Calculated properties

DFT-LDA gives the (110) surface of FeCoPd2 [Pmmm] (8.8 Å film) a magnetic moment of 1.4 μB per atom. GGA-PBE predicts that a neutral Zr vacancy (site 1 of 2) in HfZr3O8 [P-42m] (24-atom cell) has a net spin moment of the cell of 4 μB and a largest spin moment on one atom of 0.577 μB. PET-MAD-S 1.6 (machine-learned potential) gives WZ gallium arsenide a volume of 23 Å³ per atom. As measured, GaAs (F-43m) has a volume of 22.59 Å³/atom (diffraction). r²SCAN predicts that the (110) surface of MgO [Fm-3m] (6.0 Å film) has a calculated band gap of 2.6 eV. In experiments on bulk MgO (rock-salt, Fm-3m), the band gap is 8.0 eV (approximate value). PBE+D4 predicts that a (100)-oriented surface of InLuO3 [#12] (17.5 Å thick film) (remark: doubtful: it includes the strain energy of another functional's geometry) has a surface energy of 1.2 J/m². GGA-PBE predicts that the (010) surface of Li2TaNbO6 [Amm2] (13.3 Å film) has a calculated band gap of 3.3 eV. PBE0@PBE predicts that a (010)-oriented surface of GeSi2N4 [#11] (7.4 Å thick film) has an electron affinity of 4.1 eV. PET-OMat-S (machine-learned potential) predicts that ordered SnPb3Se2.5Te0.5S [#6] has a shear modulus (Hill average) of 14.65 GPa, a Young's modulus (Hill average) of 37.95 GPa, a highest zone-centre vibration of the computed cell of 179.5 cm⁻¹ and an energy of mixing from Sn2Pb6Se5Te3 and Sn2Pb6Se5S3 in the Pm structure of 10.03 meV/atom. HSE gives a sheet of GeTiO3 [R-3] (1 layer) an electron affinity of 3.5 eV. r²SCAN predicts that the (100) surface of anatase HfO2 [I41/amd] (6.0 Å film) has a calculated band gap of 4.6 eV. As measured, bulk HfO2 (phase not stated) has a band gap of 5.78 eV. r²SCAN+rVV10 predicts that a (010)-oriented surface of Ti5ZrN6 [#12] (13.7 Å thick film) has a density of states within about 0.2 eV of the Fermi level of 0.412 states/eV per atom. r²SCAN predicts that ordered HfGe0.5Si1.5 [#5] has a density of states within about 0.4 eV of the Fermi level of 0.285 states/eV per atom. GGA-PBEsol gives NaAg2In3S6 [C2/m] a hole mass (harmonic mean over directions) of 0.431 m_e, a shear modulus (Hill average) of 26.49 GPa, a Young's modulus (Hill average) of 70.48 GPa, a highest zone-centre vibration of the computed cell of 280.8 cm⁻¹, an energy of mixing from NaInS2 and AgInS2 in the R-3m structure of -0.208 meV/atom and a Poisson's ratio (Hill average) of 0.331. GGA-PBE predicts that a neutral Nb vacancy in a sheet of NbO2 (under +1% of biaxial strain in its plane, 36-atom cell) (remark: doubtful) has a density of states within about 0.4 eV of the Fermi level of 0.190 states/eV per atom. GGA-PBEsol gives a (001)-oriented surface of Ir2SbAsS2 [#4] (5.9 Å thick film) an ionization energy of 4.9 eV. SevenNet-l3i5 (machine-learned potential) gives MoCrB4 [R-3m] a bulk modulus of 284 GPa.